Calculated properties

Q: What does PBEsol+D3 give for Sn2CGe (space group Pmn21)?
A: The density of states within about 0.2 eV of the Fermi energy is 0.090 states/eV per atom.

Q: What does revTPSS give for Ni3Pd3GeSi2 (space group P-6)?
A: The density of states within about 0.2 eV of the Fermi energy is 0.240 states/eV per atom.

Q: What does DFT-PBEsol give for InGaAlSb3 (space group P3m1) (+1.2% uniaxial strain along [11-20]) (remark: without LO-TO splitting)?
A: The maximum zone-center phonon frequency (no LO-TO splitting) is 310 1/cm.

Task: estimate the DFT-PBE result for PtNi2 (space group P-3m1).
Answer: magnetization M 0.55 μB per atom

Task: estimate the HSE06@PBE result for GeSiO4 (space group Cmmm) (+2% biaxial strain in the (100) plane).
Answer: calculated bandgap energy 4.44 eV

Q: What does DFT-PBEsol give for GaInCu2Se4 (space group I-4)?
A: The ΔHf is -0.43 eV atom⁻¹.

Q: What does PET-MAD-S 1.6 (machine-learned potential) give for LiNaB2O4 (space group I-4) (under 6 GPa)?
A: The cell volume per atom is 7.6 Å³ per atom.

Task: estimate the DFT (LDA) result for γ-tin nitride.
Answer: bulk modulus 181 GPa
When Sn3N4 (Fd-3m) is measured, the bulk modulus is 158 GPa (powder, high-pressure X-ray diffraction in argon).

Q: What does HSE06@PBE give for ZnCdS2 (space group P3m1) (uniaxial [1-100] strain of -0.75%)?
A: The calculated bandgap energy is 2.25 eV.

Task: estimate the DFT-PBE result for Pb2ZrTiO6 (space group Amm2) (+2% uniaxial strain along [010], other dimensions held) (remark: doubtful).
Answer: harmonic average of the effective mass of holes over crystal directions 0.655 m_e

Q: What does PET-MAD-S 1.6 (machine-learned potential) give for rock-salt ZrN (space group Fm-3m) (-1.5% biaxial strain in the (001) plane) (remark: without LO-TO splitting)?
A: The maximum zone-center phonon frequency (no LO-TO splitting) is 512 1/cm.

Q: What does DFT-r2SCAN give for GaAg6Sb (space group Pmm2) (uniaxial [100] strain of -1.5%)?
A: The maximum first-shell bond length around silver is 3.231 Å and the mean ε_trans is 0.625 %.

Q: What does HSE06@PBE give for MgGeAs2 (space group I-42d)?
A: The calculated minimum direct energy gap is 1.405 eV.

Task: estimate the PET-OMat-S (machine-learned potential) result for CdMn (space group Pm-3m).
Answer: ΔHf 0.28 eV atom⁻¹

Q: What does rigid-ion Morse (force field) give for ZnMgO2 (space group Pmn21) (uniaxial [010] strain of -1%)?
A: The lowest optical-branch frequency at the BZ center (negative for an imaginary mode) is 113.1 1/cm.

Task: estimate the DFT-PBEsol result for Zn2Sn2C3 (space group R3m).
Answer: volumetric mass density 6.689 g/cm^3, average nearest-neighbor distance 2.104 Å, unit-cell parameter a 3.530 Å, unit cell dimension c 27.90 Å and avg. 1NN shell distance (Zn site) 2.181 Å